| crystal | symmetry | case | functional | remark | result | lab value |
|---|---|---|---|---|---|---|
| K3Sc3Se2STe3 | Cm | - | DFT (r2SCAN) | - | calculated density 3.987 g/cc; average nearest-neighbor distance ⟨d$_{NN}$⟩ 2.889 Å; lattice constant a 7.120 Å; cell parameter along the b axis 12.33 Å; lattice parameter c 8.180 Å; angle β between the conventional lattice vectors a and c 106.9 ° | - |
| ZrCaP$_2$ | R$\bar{3}$m | - | DFT-PBEsol | - | C$_{13}$ 58.99 GPa; C$_{33}$ 142.8 GPa; C$_{44}$ 72.33 GPa; directionally averaged bare plasma frequency 2.748 eV; Drude ħω_p (ab-plane component) 2.913 eV; intraband plasma frequency ω$_p$ (E ∥ c) 2.387 eV | - |
| HfTiAl2 | P4/mmm | +1.5% shear strain between [001] and [110] | hybrid DFT (HSE06) | without LO-TO splitting | highest Γ-point phonon frequency 315 cm^-1 | - |
| MoY$_6$O$_{12}$ | R$\bar{3}$ | -3% [11$\bar{2}$0] uniaxial strain | DFT (r2SCAN) | - | softest optical mode frequency at q = 0 (negative if unstable) 108.5 cm^-1; average high-frequency dielectric constant 4.461; orientationally averaged refractive index in the long-wavelength limit 2.112 | - |
| Hf$_2$N$_2$O | I4/mmm | - | DFT (LDA) | - | volume 17 Å3/atom | - |
| Ga$_2$NiSe$_4$ | P$\bar{4}$2m | - | WC | - | net magnetization 0.3 Bohr magnetons per atom | - |
| AgPtMn | I4mm | - | DFT-PBEsol | - | E$_{form}$ 0.0 eV/atom | - |
| YTiB4 | Pmmm | - | PET-OMAD-S (machine-learned potential) | - | Hill shear modulus 171.8 GPa; Young's modulus (Voigt–Reuss–Hill average) 401.1 GPa; frequency of the highest optical mode at Γ in the computed cell 886.1 cm^-1; energy of mixing ΔE$_{mix}$ (reference states: YB$_2$ and TiB$_2$, both in space group P6/mmm) 77.37 meV per atom; Poisson's ratio ν$_H$ in the Hill approximation 0.167; aggregate compressional wave velocity V$_P$ 9.342 km/s | - |
| PtNiMo$_2$Ti$_8$ | I4/mmm | - | EAM (force field) | - | softest optical mode frequency at q = 0 (negative if unstable) 60.52 cm^-1 | - |
| VPdSi2 | P4/mmm | - | DFT (r2SCAN) | - | volume 13 Å3/atom | - |
| InPd$_2$Zn | Fm$\bar{3}$m | - | DFT (r2SCAN) | - | softest optical mode frequency at q = 0 (negative if unstable) 113.5 cm^-1 | - |
| Al$_6$P$_2$As$_3$Sb | P3m1 | - | DFT (r2SCAN) | - | softest optical mode frequency at q = 0 (negative if unstable) 43.93 cm^-1; mean κ$_{lat}$ (T = 300 K) 35.65 W m-1 K-1; lattice thermal conductivity perpendicular to the c axis at room temperature 44.69 W m-1 K-1; mean phonon thermal conductivity κ$_{ph}$ at room temperature, excluding phonon-isotope scattering 35.89 W m-1 K-1 | - |
| In$_5$N$_2$P$_3$ | R3m | - | DFT-PBEsol | - | volume 21 Å3/atom | - |
| Sr3Mg2CoO6 | C2 | - | hybrid DFT (HSE06) | - | computed E$_{gap}$ 3.1 eV | - |
| Ti$_2$BiKO$_6$ | P4mm | - | TPSS | doubtful: it includes the strain energy of another functional's geometry | E$_{form}$ -2.5 eV/atom | - |
| InAg$_2$ | Cm | - | PET-OMat-S (machine-learned potential) | - | softest optical mode frequency at q = 0 (negative if unstable) 52.50 cm^-1 | - |
| AuSn | R-3m | - | PET-MAD-S 1.6 (machine-learned potential) | - | volume 23 Å3/atom | AuSn (P63/mmc): volume = 22.35 Å³/atom (diffraction) |
| NbNiCu2 | Pmmn | - | DFT-PBEsol | - | Debye characteristic temperature from elastic data 397.5 K | - |
| Sn$_2$CSi$_5$ | Cmm2 | - | SCAN | - | E$_{form}$ 0.4 eV/atom | - |
| RhYLaGe | Amm2 | - | optB88-vdW | doubtful: it includes the strain energy of another functional's geometry | E$_{form}$ -0.8 eV/atom | - |
| Rb$_2$NaTeF | P4/mmm | - | PBEsol+D3 | - | E$_{form}$ -1.8 eV/atom | - |
| FeGaSn | F-43m | - | PBEsol+SOC | not the ground state; doubtful | D(E) averaged from about 0.2 eV below to about 0.2 eV above E$_F$ 0.954 states/eV per atom | - |
| Ba$_2$GeSiN$_4$ | I$\bar{4}$ | - | DFT-PBEsol | - | static dielectric constant 20 | - |
| Al$_3$GaSb$_3$As | R3m | - | DFT (r2SCAN) | - | direction-averaged hole mass m$_h$ (harmonic mean) 0.166 mₑ | - |
| Al$_2$Fe$_3$Si | P$\bar{3}$m1 | - | DFT (r2SCAN) | - | net magnetization 0.2 Bohr magnetons per atom | - |
| Al$_2$In$_2$PAs$_3$ | P$\bar{4}$m2 | - | PET-OMat-S (machine-learned potential) | - | volume 26 Å3/atom | - |
| LiSr2AgO4 | P4/mmm | +1.5% uniaxial strain along [001] | MACE-MPA-0+D3(BJ) (machine-learned potential) | - | strain energy 1.509 meV per atom; axial stress under uniaxial loading (tensile positive) 2.285 GPa | - |
| Au3ZnAl2 | P4/mmm | on the lattice of Ni3ZnAl2 | hybrid DFT (HSE06) | - | D(E) averaged from about 0.2 eV below to about 0.2 eV above E$_F$ 0.169 states/eV per atom | - |
| Au$_5$Ge | C2/m | - | DFT-PBEsol | - | Debye characteristic temperature from elastic data 124.3 K | - |
| ZnPt$_2$ScBa | I$\bar{4}$m2 | - | HISS | - | volume 22 Å3/atom | - |
| SnIn | P6$_3$/mmc | - | DFT-PBEsol | doubtful | average Fermi velocity 10.46 10⁵ m/s | - |
| CaHOF | R3m | (0001)-plane biaxial strain: -0.8% | vdW-DF3-opt2 | - | strain energy 0.762 meV per atom; average in-plane stress (tensile positive) -1.033 GPa | - |